Calculated properties

| Crystal | Symmetry | System | Theory | Result | measured |
|---|---|---|---|---|---|
| TaNbO₅ | P2₁/m, monoclinic | (001) plane strained biaxially by -4.5% | DFT-PBEsol | lattice parameter a 3.724 Å; unit-cell parameter b 3.659 Å; lattice constant c 13.46 Å; ρ_calc 6.409 g cm⁻³; average nearest-neighbour interatomic distance 1.892 Å; shortest O–X distance (X in the first shell) 1.870 Å | - |
| HfMn₆Sn₆ | P6/mmm, hexagonal | - | DFT-PBE | lattice parameter a 5.394 Å; lattice constant c 8.961 Å; ρ_calc 8.976 g cm⁻³; average nearest-neighbour interatomic distance 2.739 Å; shortest Mn–X distance (X in the first shell) 2.697 Å; maximum first-shell bond length around manganese 2.792 Å | a = 5.449, c = 8.977 Å (300 K, neutron powder diffraction) |
| GdRu4Ga8 | I4/mmm | +1.5% biaxial strain in the (001) plane | DFT-PBEsol | lattice parameter a 8.672 Å; lattice constant c 5.439 Å; ρ_calc 9.088 g cm⁻³; average nearest-neighbour interatomic distance 2.635 Å; shortest Ru–X distance (X in the first shell) 2.569 Å; maximum first-shell bond length around ruthenium 2.719 Å | - |
| ZrTiNb2N4 | C2/m | - | DFT-PBE | lattice parameter a 10.40 Å; unit-cell parameter b 3.127 Å; lattice constant c 5.419 Å; ρ_calc 7.273 g cm⁻³; average nearest-neighbour interatomic distance 2.170 Å; angle between the a and c axes of the conventional cell 99.20 ° | - |
| Sn₄C₃Ge | R3m, rhombohedral | - | rev-vdW-DF2 | lattice parameter a 3.719 Å; lattice constant c 38.14 Å; ρ_calc 6.364 g cm⁻³; average nearest-neighbour interatomic distance 2.257 Å; shortest Sn–X distance (X in the first shell) 2.201 Å; maximum first-shell bond length around tin 2.255 Å | - |
| PbMoO3 | Pm-3m | at 20 GPa | DFT-r2SCAN | lattice parameter a 3.888 Å; ρ_calc 9.919 g cm⁻³; average nearest-neighbour interatomic distance 2.105 Å; mean distance between the lead site and the 12 closest atoms 2.749 Å | PbMoO3 (Pm-3m) at ambient pressure: a = 3.999 Å (neutron powder diffraction at room temperature) |
| tetradymite-type Sb₂SeTe₂ | - | (0001) plane strained biaxially by +3% | PBE+D3(BJ) | lattice parameter a 4.314 Å; lattice constant c 28.34 Å; ρ_calc 6.300 g cm⁻³; average nearest-neighbour interatomic distance 3.015 Å; shortest Sb–X distance (X in the first shell) 3.014 Å; maximum first-shell bond length around antimony 3.021 Å | unstrained Sb2SeTe2 (rhombohedral tetradymite, R-3m): a = 4.178, c = 29.896 Å (300 K, hexagonal setting, powder XRD) |
| CrMo₃N₄ | P6₃mc, hexagonal | at a pressure of 5 GPa | DFT-PBEsol | lattice parameter a 5.577 Å; lattice constant c 5.502 Å; ρ_calc 8.871 g cm⁻³; average nearest-neighbour interatomic distance 2.058 Å; mean distance between the chromium site and the 6 closest atoms 2.076 Å | - |
| Ba₂BiTaO₆ | Pmm2, orthorhombic | (100) plane strained biaxially by +1.5% | DFT-PBE | lattice parameter a 4.053 Å; unit-cell parameter b 8.161 Å; lattice constant c 5.657 Å; ρ_calc 6.749 g cm⁻³; average nearest-neighbour interatomic distance 2.141 Å; shortest Bi–X distance (X in the first shell) 2.204 Å | - |
| GeSi₂ | Imma, orthorhombic | at a pressure of 1.5 GPa | DFT-PBEsol | lattice parameter a 3.879 Å; unit-cell parameter b 11.64 Å; lattice constant c 5.484 Å; ρ_calc 3.455 g cm⁻³; average nearest-neighbour interatomic distance 2.359 Å; shortest Si–X distance (X in the first shell) 2.341 Å | - |
| Cu₂TlTe₂ | I4/mmm, tetragonal | - | DFT-PBE | lattice parameter a 4.028 Å; lattice constant c 15.65 Å; ρ_calc 7.673 g cm⁻³; average nearest-neighbour interatomic distance 2.832 Å; shortest Tl–X distance (X in the first shell) 3.603 Å; maximum first-shell bond length around thallium 4.400 Å | c = 15.21 Å (single crystal, single-crystal X-ray diffraction) |
| ordered Sn₀.₅Ge₀.₅O₂ | Cmmm, orthorhombic | - | DFT-r2SCAN | lattice parameter a 6.437 Å; unit-cell parameter b 6.551 Å; lattice constant c 3.050 Å; ρ_calc 6.593 g cm⁻³; average nearest-neighbour interatomic distance 1.924 Å | - |
| HoTiFe₁₁ | Imm2, orthorhombic | - | DFT-PBE | lattice parameter a 4.712 Å; unit-cell parameter b 8.402 Å; lattice constant c 8.496 Å | - |
| Sr₂AlTaO₆ (strontium aluminum tantalate) | P4/mmm, tetragonal | - | DFT-PBEsol | lattice parameter a 3.924 Å; lattice constant c 7.797 Å; ρ_calc 6.627 g cm⁻³; average nearest-neighbour interatomic distance 2.080 Å | - |
| HfTiSi3Ge | Cm | - | DFT-r2SCAN | lattice parameter a 7.239 Å; unit-cell parameter b 7.251 Å; lattice constant c 7.369 Å; ρ_calc 6.790 g cm⁻³; average nearest-neighbour interatomic distance 2.539 Å; angle between the a and c axes of the conventional cell 104.2 ° | - |
| Ge₅Si | Imm2, orthorhombic | -3% [100] uniaxial strain | DFT-PBEsol | lattice parameter a 3.873 Å; unit-cell parameter b 11.98 Å; lattice constant c 5.699 Å; ρ_calc 4.912 g cm⁻³; average nearest-neighbour interatomic distance 2.409 Å; shortest Si–X distance (X in the first shell) 2.393 Å | - |